r2SCAN meta-GGA predicts that tetragonal Ca1 Mg2 Ni2 [I4/mmm] has a V/N of 19 A^3/atom.

r²SCAN, initial state alone predicts that tetragonal Au1 Be1 Pd1 [P4/mmm] (element: Pd) has an average palladium 3d5/2 XPS binding energy (initial-state estimate) of 336.03 eV and a largest initial-state Pd 3d5/2 core-level shift between any two sites of 1.71 eV.

r2SCAN meta-GGA predicts that hexagonal Ge3 K1 Nb1 O9 [P-6c2] has a formation energy from the elements of -2.1 eV/atom.

r2SCAN meta-GGA gives tetragonal B2 Nb1 Ti2 [P4/mbm] a mass per unit volume of 5.80 g/cc, a decomposition energy (negative if stable) of 118 meV atom⁻¹, an atomization energy per atom of 6.24 eV/atom and a total DOS at the Fermi energy of 0.73 per eV per atom.

PBEsol, at 300 K with vibrations predicts that tetragonal P1 Rh1 Sm1 [I4<sub>1</sub>md] has a mean atomic volume at T = 300 K from the PBEsol functional with lattice vibrations of 18.86 A^3/atom.

HSE06 hybrid DFT predicts that rhombohedral S2 Tl1 Y1 [R-3m] has a calculated band-gap energy of 2.1 eV.

vdW-DF3-opt2 predicts that rhombohedral Bi2 Hg1 I2 [R-3m] has a V/N of 36 A^3/atom.

r2SCAN meta-GGA predicts that hexagonal Cu1 N1 Ti2 [P6<sub>3</sub>/mmc] has a formation energy from the elements of -1.0 eV/atom.

r2SCAN meta-GGA predicts that tetragonal Ga2 Sr1 Tl2 [I4/mmm] has a frequency shift per unit pressure of the highest Gamma-point phonon of 8.45 cm⁻¹ per GPa, a Gruneisen parameter of the highest-frequency Gamma-point phonon of 1.58, a pressure coefficient of the highest-frequency Raman mode of 8.45 cm⁻¹ per GPa, a smallest zone-centre mode Grüneisen parameter γ<sub>i</sub> (ω > 50 cm⁻¹) of 1.15, a hydrostatic bulk modulus of 42 GPa and an ω<sub>max</sub>(Γ) without LO-TO splitting of 222 cm-1.

r²SCAN+rVV10 gives TlPbTe2Cl2 [P-1] a planar-surface α<sub>s</sub> of 44 %, a quasi-static Q<sub>LSPR</sub> (−ε<sub>1</sub>/ε<sub>2</sub>) at 1550 nm of 3.98, a reflectivity R(λ = 1550 nm) of 70 % and a reflectivity difference ΔR between polarisations at λ = 1550 nm of 74 points.

r²SCAN+rVV10 gives AuBr3 [I4/mcm] a magnetic moment per atom of 0.0 μB/atom.

r²SCAN+rVV10 predicts that MnCl3 [R3] has a largest site-resolved magnetic moment of 4.36 μB, a saturation magnetic polarisation J<sub>s</sub> of 0.00 T and a magnetic energy difference ΔE = E<sub>other</sub> − E<sub>FM</sub> (lowest-energy other order) of -2 meV per magnetic atom.

r2SCAN meta-GGA predicts that BaCaRh2H6 [Fm-3m] has a ρ(300 K) of 6 μΩ cm.

r²SCAN+rVV10 predicts that tetragonal Ba1 Cd4 Mg2 [I4/mmm] has a mass per unit volume of 6.10 g/cc, a decomposition energy (negative if stable) of -9 meV atom⁻¹, an atomization energy per atom of 1.85 eV/atom and a total DOS at the Fermi energy of 0.32 per eV per atom.

r2SCAN meta-GGA predicts that rhombohedral Ir1 Rb1 S2 [R-3m] has a magnetic moment per atom of 0.0 μB/atom.

r²SCAN, of the electrons alone gives CdSn2Br6 [C2/m] a birefringence δ of 0.222 and a refractive index of 2.291.

r²SCAN+rVV10 gives CsCu6P2 [P4/mmm] a plasma frequency maximized over polarization directions of 5.31 eV and a plasma frequency anisotropy (ω<sub>p</sub>,max − ω<sub>p</sub>,min) of 4.43 eV.

r2SCAN meta-GGA predicts that tetragonal Ge1 Mo1 Nb2 [P4<sub>2</sub>/mmc] has a formation energy from the elements of -0.3 eV/atom.

r2SCAN meta-GGA gives Sn4Sb3 [C2/m] a lowest principal resistivity ρ<sub>min</sub> at 300 K (phonon scattering only) of 15.40 μΩ cm, a resistivity anisotropy ρ<sub>max</sub>/ρ<sub>min</sub> of 1.96, a phonon-limited resistivity at 77 K from the Ziman formula (r2SCAN) of 4.78 μΩ cm, a r2SCAN relative temperature coefficient of the electron-phonon resistivity, d(ln ρ)/dT, at 300 K of 0.342 % per K, a r2SCAN Drude scattering time τ at 300 K of 4.8 fs and a plasma energy ħω_p (r2SCAN) of 6.76 eV.

r2SCAN meta-GGA gives orthorhombic As1 Ca1 Li1 [Pnma] a V/N of 20 A^3/atom.

GGA-PBE predicts that Li2PdSe2 [Immm] has a formation energy from the elements of -0.8 eV/atom.

GGA-PBEsol gives CrB-type YSi a V/N of 21 A^3/atom.

r2SCAN meta-GGA predicts that K3TaO4 [Pmn21] has a mass per unit volume of 3.48 g/cc, a decomposition energy (negative if stable) of 23 meV atom⁻¹ and an atomization energy per atom of 5.17 eV/atom.

r2SCAN meta-GGA predicts that tetragonal Nb2 Pd2 Ta1 [I4/mmm] has a magnetic moment per atom of 0.0 μB/atom.

r2SCAN meta-GGA gives Li2CdB2 [P-6m2] a magnetic moment per atom of 0.0 μB/atom.

r2SCAN meta-GGA predicts that cubic Os2 Th1 [Fd-3m] has a V/N of 19 A^3/atom. When it is measured, the volume is 19.13 Å³/atom (diffraction).

r2SCAN meta-GGA predicts that ScAl2O3N [R3m] has a formation energy from the elements of -3.0 eV/atom.

r2SCAN meta-GGA gives trigonal Hf1 Mo1 Ti1 [P3m1] a formation energy from the elements of 0.0 eV/atom.

r2SCAN meta-GGA predicts that tetragonal Li1 Pd2 Ti1 [P4/mmm] has a formation energy from the elements of -0.5 eV/atom.

r2SCAN meta-GGA gives LiFeAl2 [Fm-3m] a largest site-resolved magnetic moment of 2.10 μB, a saturation magnetic polarisation J<sub>s</sub> of 0.00 T, an absolute DOS spin polarization at E<sub>F</sub> of 0.0 % and a magnetic energy difference ΔE = E<sub>other</sub> − E<sub>FM</sub> (lowest-energy other order) of -15 meV per magnetic atom.

HSE06 hybrid DFT gives SrCuScTe3 [Cmcm] a calculated band-gap energy of 0.9 eV.

HSE06 hybrid DFT predicts that orthorhombic Ge1 H4 N2 [Cmc2<sub>1</sub>] has a calculated minimum direct energy gap of 1.95 eV.